Computed values

* Ni4CoSi10 (C2/m): MACE-MPA-0 (machine-learned potential) V/N 13.3 Å^3/atom
* Sn3Si5Ge8 (Pmm2), substitutional vanadium on the silicon site (site 3 of 4), substituted fraction x = 1/10: LAK (remark: doubtful: it includes the strain energy of another functional's geometry) ΔE_sub 1.40 eV
* CoMnB2 (1 0 0) surface (Pmn21), film 4.5 angstroms in thickness: GGA-PBEsol average nearest-neighbour interatomic distance 1.938 Å, separation of the film's two opposite outermost atomic planes 3.047 Å, smallest interatomic separation 1.780 Å
* Au2Na (Fd-3m), As substituting for Na, 1 in 8: GGA-PBE lattice parameter along the a axis 7.917 Å, ⟨d⟩ from the doped site to its 16 NNs 3.295 Å, relative change in mean atomic volume -0.715 %
* Ga2TeSe, 2D sheet: DFT-LDA calculated energy gap 1.22 eV
* AsP (R3m): PBE+D3(BJ) G_VRH 48.97 GPa, Young's modulus E in the Hill approximation 115.8 GPa, mixing energy relative to As and P in the R-3m structure 55.07 meV/atom
* heazlewoodite (Ni3S2), (0001) slab, film 4.8 angstroms in thickness: RPBE calculated energy gap 0.00 eV [measured: bulk Ni3S2 (R32): band gap = 0 eV (a metal, no gap)]
* GaInSe3 (R3m), 2D sheet, 1-layer: PBE+D3(BJ) average electron effective mass 0.15 m0
* Al2NP (P3m1), substitutional silicon on the aluminum site (Si(Al)) (4-fold site), -2% biaxial strain in the (0001) plane (indexed on the ordered cell), 1 in 18: GGA-PBEsol (remark: doubtful) total magnetic moment per cell 0.456 Bohr magnetons, largest atomic spin magnetic moment 0.012 Bohr magnetons
* Nb7TaN8 (Fmm2), neutral missing nitrogen atom (v(N)) (site 3 of 3), supercell size: 32 atoms, reference: pure elements: PET-MAD-S 1.6 (machine-learned potential) formation enthalpy 3.52 eV
* Mg4P2Se (P4/mmm): rSCAN density of states N(E) averaged over approximately EF ± 0.4 eV 0.362 states/eV per atom
* WMoS2Se2 (Cm), sheet, 1 layer: HSE06@PBE calculated energy gap 2.28 eV [measured: WMoS2Se2 (alloy, P63/mmc): optical gap = 1.74 eV (nanostructure, UV-Vis absorbance)]
* Al2AgCo (P4/mmm), substitutional gold on the silver site (Au(Ag)), -3% biaxial strain in the (001) plane (indexed on the ordered cell), 1 in 8: GGA-PBEsol ΔE_sub -0.49 eV
* rocksalt CrN (1 1 0) surface, film 4.3 angstroms in thickness: RPBE (remark: not the ground state) density of states N(E) averaged over approximately EF ± 0.2 eV 0.686 states/eV per atom, degree of spin polarisation around EF 53.93 %, largest atomic spin magnetic moment 2.518 Bohr magnetons
* CaF2-type CoSi2 (1 1 1) surface, film 12.2 angstroms in thickness: DFT-LDA work function φ 5.18 eV [measured: CoSi2 (Fm-3m): work function = 4.62 eV (polycrystal)]
* Al2PSb (R3m): PBE+D3 calculated widest band gap in the vicinity of the Fermi level 0.458 eV, calculated energy gap between occupied and unoccupied states 0.458 eV
* BiAgKCsI6 (F-43m): PET-OMAD-S (machine-learned potential) heat of formation -0.95 eV per atom
* Mn2Cu2AsSb (P4mm), neutral arsenic on the antimony site (As(Sb)), supercell size: 24 atoms, reference: pure elements: SevenNet-l3i5 (machine-learned potential) formation enthalpy -0.45 eV
* PtAg3 (Pm-3m): GGA-PBE avg. Fermi velocity vF 8.454 10⁵ m/s
* GaIn4Sb5 (1 0 0) surface (I-4m2), film 4.6 angstroms in thickness: optB88-vdW valence band maximum below the vacuum level 4.94 eV
* AlCu (R-3m), (11-20) surface, 8.3 Å film: GGA-PBE work function φ 4.46 eV
* SnSi2Ge3 (Imm2), (010) surface, 12.3 Å film, hydrogen-capped: GGA-PBE valence band maximum below the vacuum level 4.23 eV
* CoPt2Ni (Pmmm), (110) surface, 6.5 Å film: MACE-MPA-0 (machine-learned potential) E_surf 1.74 J/m2
* SrAlSi (P-6m2), Cd substituting for Al, 1 in 8: DFT-LDA (remark: doubtful: it includes the strain energy of another functional's geometry) ΔE_sub 0.12 eV
* AlAuPt10As2 (Pmmm): r²SCAN density of states N(E) averaged over approximately EF ± 0.4 eV 0.447 states/eV per atom
* Cd2SeTe (P3m1), (11-20) surface, 4.5 Å film: r²SCAN E_vac − E_CBM 3.46 eV
* Co, (001)-oriented film, approximately 14 Å thick, with Fe on the outermost Co sites: LDA (VWN) calculated energy gap 0.00 eV
* Pb3C2Ge (P3m1): MACE-MPA-0 (machine-learned potential) heat of formation 1.11 eV per atom
* B2 CuSc (1 1 0) surface (Pm-3m), film 9.2 angstroms in thickness: revPBE calculated energy gap 0.00 eV [measured: bulk CuSc (CsCl type, Pm-3m): band gap = 0 eV (a metal, no gap)]
* Ga5AlN6 (P31m), (10-10) surface, 4.8 Å film: GGA-PBE calculated direct gap Eg,dir 1.298 eV
* Pd2SiGe (Pmc21): GGA-PBE density of states N(E) averaged over approximately EF ± 0.4 eV 0.267 states/eV per atom
* TaNb (Pm-3m), (110) surface, 7.0 Å film: SevenNet-l3i5 (machine-learned potential) E_surf 1.96 J/m2